Calculated properties

| compound | symmetry | system | method | remark | result | expt. |
|---|---|---|---|---|---|---|
| monoclinic WMo2S3Se3 | Cm, #8 | phosphorus atom occupying a sulfur lattice site (PS) (site 2 of 3), 16.7% P | PBE+D3(BJ) | - | lattice constant a 12.20 Å; lattice constant b 3.238 Å; lattice constant c 9.623 Å; mean distance from the doped site to its 3 nearest neighbours 2.428 Å; change in volume per atom -1.862 % | - |
| tetragonal NiW | P4/mmm, #123 | (1 1 0) slab, 9.4 Å film | r2SCAN meta-GGA | - | surface energy 3.0 J/m² | - |
| AlTaO4 | C2/m | (100) surface, 11.6 Å film | GGA-PBE | - | ionization potential 7.7 eV | - |
| orthorhombic Fe3CoPtNi | Amm2, #38 | - | GGA-PBE | - | volume 12 Å³ per atom | - |
| hexagonal WSeTe | P63mc, #186 | arsenic atom occupying a selenium lattice site (AsSe), 1 in 8 | r2SCAN+rVV10 | doubtful: it includes the strain energy of another functional's geometry | substitution energy 1.4 eV | - |
| trigonal ordered In0.5Ga0.5Sb | P3m1, #156 | (11-20) slab, 6.7 Å film | HSE06 hybrid DFT | - | ionization potential 5.3 eV | - |
| tetragonal ordered Zr0.5Ti0.5N | P4/mmm, #123 | (1 1 0) slab, 8.9 Å film | GGA-PBE | - | mean distance to the nearest neighbour 2.130 Å; distance between the film's outermost nuclei 6.834 Å; shortest distance between two atoms 2.010 Å | - |
| orthorhombic VTaNbC3 | Imm2, #44 | (0 1 0) slab, 8.7 Å film | GGA-PBEsol | - | work function 3.9 eV | - |
| epsilon-Ti2N | P42/mnm, #136 | (1 0 0) slab, 4.9 Å film | GGA-PBE | - | density of states within about 0.2 eV of the Fermi level 1.463 states/eV per atom | - |
| trigonal Au5CuSn6 | P-3m1, #164 | - | GGA-PBEsol | without LO-TO splitting | top optical phonon 217 cm⁻¹ | - |
| Zn2BVAs4 | I-4 | - | GGA-PBEsol | without LO-TO splitting | top optical phonon 565 cm⁻¹ | - |
| trigonal In2GaAsSb2 | P3m1, #156 | (11-20) slab, 6.6 Å film | GGA-PBEsol | - | electron affinity 4.6 eV | - |
| trigonal Ga2BSbAs2 | P3m1, #156 | (11-20) slab, 3.9 Å film | HSEsol | - | electron affinity 3.7 eV | - |
| InAl2As2P | P3m1 | neutral P-on-As antisite (next to 3 Al and 1 In), 54-atom cell, from the pure elements | PET-OMat-S (machine-learned potential) | - | defect formation energy -0.1 eV | - |
| trigonal PdNi2 | P-3m1, #164 | (10-10) slab, 4.6 Å film | r2SCAN meta-GGA | - | work function 4.7 eV | - |
| TiSiO4 | Cmmm | - | MACE-MPA-0+D3(BJ) (machine-learned potential) | - | lowest optical phonon at the zone centre (negative if imaginary) 179.7 cm⁻¹ | - |
| rocksalt LiCl | - | (1 1 0) slab, 10.7 Å film | PBE+D3(BJ) | - | surface energy 0.5 J/m² | - |
| PdSe2 | Pa-3 | - | GGA-PBE | - | density of states within about 0.4 eV of the Fermi level 0.558 states/eV per atom | - |
| Cs2TeI6 | Fm-3m | (111) surface, 13.4 Å film | HSE06@PBE | - | electron affinity 4.1 eV | - |
| WGeSi | - | (100) thin film, about 8 Å thick, with Sn for the outermost Ge | GGA-PBE | - | density of states within about 0.2 eV of the Fermi level 0.546 states/eV per atom | - |
| Hf4TaS6Te4 | P-3m1 | Cl substituting for Te (site 2 of 2), 1 in 16 | rVV10 | - | density of states within about 0.4 eV of the Fermi level 0.387 states/eV per atom | - |
| 2H-Ag | - | (0001) slab, 9.7 Å film | SCC-DFTB (tight binding) | - | density of states within about 0.2 eV of the Fermi level 0.363 states/eV per atom | - |
| 3C-SiC | F-43m, #216 | (1 1 0) slab, 10.8 Å film, hydrogen-capped | GGA-PBE | - | computed smallest direct gap 1.917 eV | bulk SiC (3C, F-43m): smallest direct gap = 5.8 eV (X5v-X1c critical point transition, assigned with band calculation, reflectivity) |
| trigonal RuIr3Ni2Si3 | P3m1, #156 | aluminum atom occupying an iridium lattice site (AlIr) (next to 3 Ni, 1 Ru and 6 Si), 1 in 12 | r2SCAN meta-GGA | - | lattice constant a 3.877 Å; lattice constant c 9.892 Å; mean distance from the doped site to its 10 nearest neighbours 2.644 Å; change in volume per atom 0.549 % | - |
| monoclinic NiWO4 | - | - | PBE+U | - | largest spin moment on one atom 1.758 μB | ordered moment = 2.25 μB (for Ni, by neutron diffraction, on a single crystal) |
| cubic Cu | Fm-3m, #225 | substitutional lithium (LiCu), 1 in 27 | GGA-PBE | - | substitution energy -0.2 eV | - |
| Janus SnSSe | P3m1, #156 | antimony atom occupying a selenium lattice site (SbSe), under +0.75% of biaxial strain in the (0001) plane, 1 in 9 | r2SCAN+rVV10 | doubtful | net spin moment of the cell 0.254 μB; largest spin moment on one atom 0.040 μB | - |
| NaBeSb | P63/mmc | neutral Sb vacancy, under -1.6% of biaxial strain in the (0001) plane, 24-atom cell | GGA-PBEsol | doubtful: the moment doesn't fit the electron count, so bands are partly filled on this k-mesh | net spin moment of the cell 0.844 μB; largest spin moment on one atom 0.046 μB | - |
| orthorhombic ordered Zr0.5Ti0.5Si2 | Amm2, #38 | (0 1 0) slab, 7.2 Å film | GGA-PBE | - | work function 4.3 eV | - |
| zincblende BP | - | neutral missing phosphorus atom (VP), 54-atom cell, P-rich | PBE+D3(BJ) | doubtful: it includes the strain energy of another functional's geometry | defect formation energy 5.9 eV | - |
| orthorhombic InI | Cmcm, #63 | nanosheet, 1 layer | PBE0@PBE | - | computed smallest direct gap 3.595 eV | - |
| cubic Fe | Fm-3m, #225 | - | DFT-LDA | doubtful | volume 10 Å³ per atom | volume = 11.58 Å³/atom (diffraction) |